Simulation summary

| Compound | experiment | Method | Calculated band gap [eV] |
|---|---|---|---|
| chalcopyrite magnesium silicon arsenide | optical gap = 1.83 eV (at an unstated temperature) | mTASK | 2.42 |